DFT-HSE06 predicts that tetragonal perovskite TiBaO3 has a formation energy of -3.23 eV/atom. Experimentally, it has a formation enthalpy of -1659.8 kJ/mol (298 K).
revPBE+D3 predicts that MoSi2-type Al2Os has a formation energy of -0.60 eV/atom.
vdW-DF-cx gives KV2O13I3 [No. 46] a formation energy of -1.27 eV/atom.
AM05 predicts that PtAs2 [Pa-3] has a formation energy of -0.55 eV/atom. In the lab, PtAs2 (Pa-3) shows a formation enthalpy of -175.7 kJ/mol, or -0.6071 eV/atom (powder, 298 K, torsion effusion decomposition pressures).
rev-vdW-DF2 gives Ag2GeS3 [Cmc21] a formation energy of -0.23 eV/atom. In experiments on it, the formation enthalpy is -198 kJ/mol (298 K, EMF).
DFT-r2SCAN predicts that antifluorite Li2Se [No. 225] has a formation energy of -1.43 eV/atom. In experiments on it, the formation enthalpy is -417 kJ/mol (CaF2 structure (C1), 298 K).
DFT-HSE06 gives NdB6 [No. 221] a formation energy of -0.52 eV/atom. When it is measured, the formation enthalpy is -327 kJ/mol, or -0.484 eV per atom (at 298 K).
DFT-PBEsol gives PtCu3 [Pm-3m] a formation energy of -0.13 eV/atom. Experiment gives it a formation enthalpy of -43.19 kJ/mol (powder, direct synthesis calorimetry).
DFT-PBEsol predicts that BaLa2ZnO5 [I4/mcm] has a formation energy of -2.87 eV/atom.
AM05 predicts that C14 Mn2Ti has a formation energy of -0.32 eV/atom. Measurements on it find a formation enthalpy of -87 kJ/mol, or -0.3 eV per atom (give or take 0.023, at 298 K, by drop calorimetry).
DFT (LDA) gives cubic SrF2 [Fm-3m] a formation energy of -4.20 eV/atom. Experimentally, SrF2 (Fm-3m) has a formation enthalpy of -1215 kJ/mol (298 K).
MS2 gives ZnErCsSe3 [No. 63] a formation energy of -1.48 eV/atom.
revPBE predicts that beryllonite (BeNaPO4) has a formation energy of -2.32 eV/atom.
DFT-r2SCAN predicts that cubic TiSrO3 [No. 221] has a formation energy of -3.45 eV/atom. In the lab, it shows a formation enthalpy of -1672.4 kJ/mol (298 K).
DFT-PBE gives perovskite RhLaO3 a formation energy of -2.11 eV/atom.
DFT-HSE06 gives monoclinic ZnAs2 a formation energy of -0.23 eV/atom. Experimentally, it has a formation enthalpy of -73.61 kJ/mol (emf of a molten-salt cell).
rVV10 gives ZnNa2Ge2Se6 [No. 140] a formation energy of -0.58 eV/atom.
BLYP gives YbNaP2S6 [No. 2] a formation energy of -0.79 eV/atom.
DFT-r2SCAN predicts that rocksalt EuO has a formation energy of -3.03 eV/atom. In experiments on it, the formation enthalpy is -587.4 kJ/mol (rock-salt, 298 K).
rVV10 predicts that cotunnite-type CaH2 [No. 62] has a formation energy of -0.66 eV/atom. Experimentally, it has a formation enthalpy of -45.1 kcal/mol, or -0.652 eV/atom (orthorhombic, C29 type).
optB88-vdW gives Zn2Ca [No. 74] a formation energy of -0.38 eV/atom. Experimentally, Zn2Ca (Imma) has a formation enthalpy of -22.5 kcal/mol, or -0.325 eV/atom (298 K).
DFT-HSE06 gives alpha-Sr3P2O8 a formation energy of -3.01 eV/atom. In the lab, it shows a formation enthalpy of -980 kcal/mol (298 K).
r2SCANh predicts that alpha-GaAgO2 has a formation energy of -1.43 eV/atom.
PET-OMat (a learned potential that was trained on PBE), at its own relaxed structure and not DFT's gives SbF3 [No. 40] a formation energy of -2.34 eV/atom. In the lab, it shows a formation enthalpy of -915.5 kJ/mol (orthorhombic, 298 K).